Benchmark for Ba2In5P5 (Pnma)

Volume. Calculations give 26.36 Å³/atom with r²SCAN+rVV10. Measurements give 26.16 Å³/atom (293 K, diffraction).